At the OFR2 level, alpha-Co₂Si shows an atomic volume of 10.3 Å³ per atom. In experiments on it, the volume is 10.89 Å³/atom (diffraction). According to PBEsol, ZnAl2O4 spinel (space group Fd-3m) (remark: the highest polar mode's) has a transverse optical phonon frequency at the Γ point of 643 1/cm.